DFT results

r2SCAN meta-GGA predicts that half-Heusler ScPtSb (F$\bar{4}$3m) has a bulk modulus of 124 GPa. r2SCAN+rVV10 gives Zr2Nb2C3 (C2/m) a bulk modulus of 211 GPa. r2SCAN+U gives TaV$_{3}$O$_{6}$ (R3) a bulk modulus of 187 GPa. r2SCAN meta-GGA gives MgZn$_{4}$S$_{5}$ (P3m1) a bulk modulus of 74 GPa. r2SCAN meta-GGA gives Au$_{2}$GeP$_{2}$ (C2/m) a bulk modulus of 93 GPa. r2SCAN meta-GGA predicts that CoRu$_{3}$ (Pmmn) has a bulk modulus of 286 GPa. r2SCAN meta-GGA gives ScMgSn (I4/mmm) a bulk modulus of 65 GPa. r2SCAN+U gives NaGdTiO$_{4}$ (Pbcm) a bulk modulus of 117 GPa. r2SCAN meta-GGA predicts that Bi24Ta2O41 (P222) has a bulk modulus of 55 GPa. r2SCAN+rVV10 gives rhombohedral Al$_{4}$C$_{3}$ a bulk modulus of 173 GPa. When it is measured, the bulk modulus is 233 GPa. r2SCAN+U predicts that VO$_{2}$(B) (C2/m) has a bulk modulus of 178 GPa. When VO2 (C2/m) is measured, the bulk modulus is 129.1 GPa (nanostructure, X-ray diffraction in a diamond anvil cell). r2SCAN meta-GGA gives Zr$_{8}$O$_{2}$N$_{3}$ (C2/m) a bulk modulus of 186 GPa. r2SCAN meta-GGA predicts that CrIrO$_{4}$ (I4$_{1}$md) has a bulk modulus of 253 GPa. r2SCAN+rVV10 gives Cu$_{3}$In$_{3}$O$_{8}$ (P$\bar{1}$) a bulk modulus of 113 GPa. r2SCAN meta-GGA predicts that La$_{3}$Mg$_{2}$Ga$_{9}$ (Immm) has a bulk modulus of 67 GPa. r2SCAN meta-GGA predicts that Ba$_{6}$ZrO$_{8}$ (Fm$\bar{3}$m) has a bulk modulus of 80 GPa.